{"formula": "SrV2O6", "sg": "C2/m", "case": "at 2 GPa", "xc": "optB88-vdW", "volume per atom [A^3/atom]": 12.9, "observed": "SrV2O6 (Pnma) at ambient pressure: volume 12.49 Å³/atom (diffraction)"}
{"formula": "ScHfSb", "sg": "P4/nmm", "xc": "SOGGA", "volume per atom [A^3/atom]": 22.0}